Calculated properties

crystal & space group & lab value & functional & mean atomic volume [Å^3/atom] \\
\hline
CdTlSb & Pnma & volume 28.34 Å³/atom (diffraction) & r2SCAN+rVV10 & 28.7 \\